In2TaNbO8 [P2] was studied in r2SCAN, where its lattice constant a equals 4.850 Å, its cell parameter along the b axis equals 5.798 Å, its cell parameter along the c axis equals 5.162 Å, its mass density equals 7.226 g cm⁻³, its mean nearest-neighbour distance equals 1.959 Å and its conventional unit cell angle β equals 91.18 °.
HfTi2IrAu2Al3 [No. 38] was studied in r2SCAN, where its lattice constant a equals 4.040 Å, its cell parameter along the b axis equals 11.47 Å, its cell parameter along the c axis equals 6.561 Å, its mass density equals 10.28 g cm⁻³ and its mean nearest-neighbour distance equals 2.576 Å.
In2AlP2Sb [No. 164] was studied in r2SCAN, where its lattice constant a equals 3.817 Å, its cell parameter along the c axis equals 10.21 Å, its mass density equals 5.675 g cm⁻³ and its mean nearest-neighbour distance equals 2.715 Å.
Within r2SCAN+D3(BJ), Sb4Se3 [No. 166] (+1% axial strain in the [1-100] direction) is found to have a lattice constant a of 4.144 Å, a cell parameter along the c axis of 40.37 Å, a mass density of 6.045 g cm⁻³, a mean nearest-neighbour distance of 2.852 Å, a minimum distance from Se to its nearest neighbors of 2.812 Å and a maximum first-shell bond length around selenium of 2.999 Å.
TiSiO4 [No. 65] (P = 10 GPa) was studied in r2SCAN, where its lattice constant a equals 6.142 Å, its cell parameter along the b axis equals 6.202 Å, its cell parameter along the c axis equals 2.766 Å, its mass density equals 4.411 g cm⁻³, its mean nearest-neighbour distance equals 1.799 Å and its minimum distance from Si to its nearest neighbors equals 1.769 Å.
Within PBEsol, BaGd2O3 [No. 12] is found to have a lattice constant a of 6.092 Å, a cell parameter along the b axis of 3.502 Å, a cell parameter along the c axis of 8.914 Å, a mass density of 8.728 g cm⁻³, a mean nearest-neighbour distance of 2.433 Å and a conventional unit cell angle β of 90.07 °.
Fe6AlGaSi4 [I4/mmm] was studied in r2SCAN, where its lattice constant a equals 3.895 Å, its cell parameter along the c axis equals 16.72 Å, its mass density equals 7.122 g cm⁻³, its mean nearest-neighbour distance equals 2.362 Å, its minimum distance from Ga to its nearest neighbors equals 2.467 Å and its maximum first-shell bond length around gallium equals 2.802 Å.
full-Heusler VRu2Si (P = 2.5 GPa) was studied in r2SCAN (remark: not the ground state), where its lattice constant a equals 5.882 Å, its mass density equals 9.179 g cm⁻³, its mean nearest-neighbour distance equals 2.547 Å, its minimum distance from V to its nearest neighbors equals 2.547 Å, its maximum first-shell bond length around vanadium equals 2.547 Å and its ΔV/V0 equals -0.878 %.
BaAg2InSn [I-4m2] was studied in r2SCAN (remark: doubtful: the k-mesh, or the interpolation on it, may be too coarse), where its lattice constant a equals 4.719 Å and its cell parameter along the c axis equals 12.11 Å.
Measurements on BaBe2N2 (I4/mcm) find a = 5.665, c = 8.394 Å (powder, Rietveld refinement). Within r2SCAN, BaBe2N2 [I4/mcm] is found to have a lattice constant a of 5.645 Å, a cell parameter along the c axis of 8.433 Å, a mass density of 4.532 g cm⁻³ and a mean nearest-neighbour distance of 1.906 Å.
Within rVV10, AlAsSe3 [C2/m] is found to have a lattice constant a of 17.01 Å, a cell parameter along the b axis of 3.590 Å, a cell parameter along the c axis of 10.15 Å, a mass density of 4.153 g cm⁻³, a mean nearest-neighbour distance of 2.478 Å and a conventional unit cell angle β of 119.0 °.
SrRu2GeAs [No. 107] (+1% (001) biaxial strain) was studied in r2SCAN, where its lattice constant a equals 4.295 Å, its cell parameter along the c axis equals 10.52 Å, its mass density equals 7.484 g cm⁻³, its mean nearest-neighbour distance equals 2.620 Å, its minimum distance from As to its nearest neighbors equals 2.428 Å and its maximum first-shell bond length around arsenic equals 2.428 Å.
In the lab, Ag3Sn (Pmmn) shows a = 4.78, b = 5.968, c = 5.184 Å (diffraction, on the paper's own axes). In the lab, unstrained Ag3Sn (Cu3Ti type (oP8), Pmmn) shows a density of 9.93 g/cm³. Within r2SCAN, ε-Ag3Sn (+2% (001) biaxial strain) is found to have a lattice constant a of 4.917 Å, a cell parameter along the b axis of 6.125 Å, a cell parameter along the c axis of 5.087 Å, a mass density of 9.588 g cm⁻³, a mean nearest-neighbour distance of 2.934 Å and a minimum distance from Ag to its nearest neighbors of 2.934 Å.
Within HSE06, InGaPAs [No. 17] is found to have a lattice constant a of 5.775 Å, a cell parameter along the b axis of 5.819 Å, a cell parameter along the c axis of 5.771 Å, a mass density of 4.974 g cm⁻³, a mean nearest-neighbour distance of 2.461 Å and a mean interatomic distance between arsenic and its 4 nearest neighbouring atoms of 2.536 Å.
V3PtN [Pm-3m] was studied in r2SCAN, where its lattice constant a equals 3.910 Å, its mass density equals 10.05 g cm⁻³ and its mean nearest-neighbour distance equals 2.117 Å.
Cd4SSe3 [No. 31] was studied in HSE06, where its lattice constant a equals 8.604 Å, its cell parameter along the b axis equals 7.452 Å, its cell parameter along the c axis equals 7.009 Å, its mass density equals 5.311 g cm⁻³, its mean nearest-neighbour distance equals 2.592 Å and its minimum distance from Cd to its nearest neighbors equals 2.554 Å.
Within r2SCAN, Sc2PdAu3 [No. 99] is found to have a lattice constant a of 3.510 Å, a cell parameter along the c axis of 8.741 Å, a mass density of 12.14 g cm⁻³, a mean nearest-neighbour distance of 2.843 Å and a mean interatomic distance between scandium and its 10 nearest neighbouring atoms of 2.878 Å.
Within r2SCAN, YCd2SbO6 [No. 146] is found to have a lattice constant a of 5.599 Å, a cell parameter along the c axis of 14.55 Å, a mass density of 6.703 g cm⁻³ and a mean nearest-neighbour distance of 2.062 Å.
Within r2SCAN+rVV10, PbHgSSe [P63mc] (at 1 GPa) is found to have a lattice constant a of 4.075 Å, a cell parameter along the c axis of 15.37 Å, a mass density of 7.799 g cm⁻³, a mean nearest-neighbour distance of 2.657 Å and an average of the 4 shortest interatomic distances from the Hg site of 2.590 Å.
Experimentally, BaGeO3 (hexagonal) has a density of 4.73 g/cm³. Within r2SCAN, orthorhombic BaGeO3 is found to have a lattice constant a of 4.625 Å, a cell parameter along the b axis of 5.735 Å, a cell parameter along the c axis of 12.88 Å, a mass density of 5.018 g cm⁻³, a mean nearest-neighbour distance of 1.923 Å and a mean interatomic distance between germanium and its 4 nearest neighbouring atoms of 1.764 Å.
Within r2SCAN, Nb4AsP3 [No. 8] is found to have a lattice constant a of 12.01 Å, a cell parameter along the b axis of 3.357 Å, a cell parameter along the c axis of 6.767 Å, a mass density of 6.844 g cm⁻³, a mean nearest-neighbour distance of 2.550 Å and a conventional unit cell angle β of 106.3 °.
CaSnTe2 [No. 123] (-1.5% (001) biaxial strain) was studied in r2SCAN, where its lattice constant a equals 4.451 Å, its cell parameter along the c axis equals 6.404 Å, its mass density equals 5.418 g cm⁻³, its mean nearest-neighbour distance equals 3.148 Å, its minimum distance from Ca to its nearest neighbors equals 3.148 Å and its maximum first-shell bond length around calcium equals 3.202 Å.
Within r2SCAN, Pb2HgSn3Se6 [No. 12] (-3% axial strain in the [010] direction) is found to have a lattice constant a of 18.56 Å, a cell parameter along the b axis of 4.203 Å, a cell parameter along the c axis of 8.874 Å, a mass density of 7.190 g cm⁻³, a mean nearest-neighbour distance of 2.813 Å and a minimum distance from Sn to its nearest neighbors of 2.724 Å.
In experiments on Cs3Bi2Br9 (P-3m1), a = 7.967, c = 9.842 Å (layered vacancy-ordered perovskite, 300 K, powder XRD) and the density is 4.65 g/cm³. Cs3Bi2Br9 perovskite was studied in HSE06, where its lattice constant a equals 8.147 Å, its cell parameter along the c axis equals 10.02 Å, its mass density equals 4.427 g cm⁻³, its mean nearest-neighbour distance equals 3.066 Å, its minimum distance from Br to its nearest neighbors equals 2.729 Å and its maximum first-shell bond length around bromine equals 3.002 Å.